DFT results

Within evGW0 from r2SCAN, tetragonal Zn2SiSe4 (I-42m) is found to have an Eg^dir (evGW₀) of 3.85 eV.
monoclinic Mg2TeO5 (C2/c) was studied in evGW0 from r2SCAN, where its Eg^dir (evGW₀) equals 6.00 eV.
trigonal gallium aluminum nitride (GaAlN2) (P3m1) was studied in evGW0 from r2SCAN, where its Eg^dir (evGW₀) equals 4.87 eV.
B3 BeTe was studied in evGW0 from r2SCAN, where its Eg^dir (evGW₀) equals 5.17 eV. Measurements on it find a smallest direct gap of 4.2 eV.
Within evGW0 from r2SCAN, tetragonal gallium titanium tantalum oxide (GaTiTaO6) (P42nm) is found to have an Eg^dir (evGW₀) of 4.09 eV.
monoclinic magnesium beryllium selenide (MgBe2Se3) (Cc) was studied in evGW0 from r2SCAN, where its Eg^dir (evGW₀) equals 4.79 eV.
Within evGW0 from r2SCAN, wurtzite-derived BeSiN2 is found to have an Eg^dir (evGW₀) of 7.77 eV.
Within evGW0 from r2SCAN, orthorhombic calcium gallium oxide (CaGa2O4) (Pna21) is found to have an Eg^dir (evGW₀) of 6.08 eV.
orthorhombic Mg4(CN2)N2 (Pnma) was studied in evGW0 from r2SCAN, where its Eg^dir (evGW₀) equals 4.07 eV.
triclinic hafnium zirconium oxide (Hf3ZrO8) (P-1) was studied in evGW0 from r2SCAN, where its Eg^dir (evGW₀) equals 6.30 eV.
Within evGW0 from r2SCAN, Ag2MgSiS4 (Pc) is found to have an Eg^dir (evGW₀) of 3.78 eV.
Cd3BeTe4 (P-43m) was studied in evGW0 from r2SCAN, where its Eg^dir (evGW₀) equals 2.48 eV.
Within evGW0 from r2SCAN, monoclinic NaSbO2 (C2/c) is found to have an Eg^dir (evGW₀) of 3.32 eV.
Within evGW0 from r2SCAN, Ag2SiO3 (P212121) is found to have an Eg^dir (evGW₀) of 2.63 eV.
Within evGW0 from r2SCAN, orthorhombic tin telluride (SnTe) (Pnma) is found to have an Eg^dir (evGW₀) of 1.04 eV. In the lab, SnTe (rock-salt, Fm-3m) shows a band gap of 0.3 eV (0 K, direct).
Within evGW0 from r2SCAN, orthorhombic La4O4Se3 (Amm2) is found to have an Eg^dir (evGW₀) of 2.92 eV. As measured, it has a band gap of 1.89 eV (diffuse reflectance).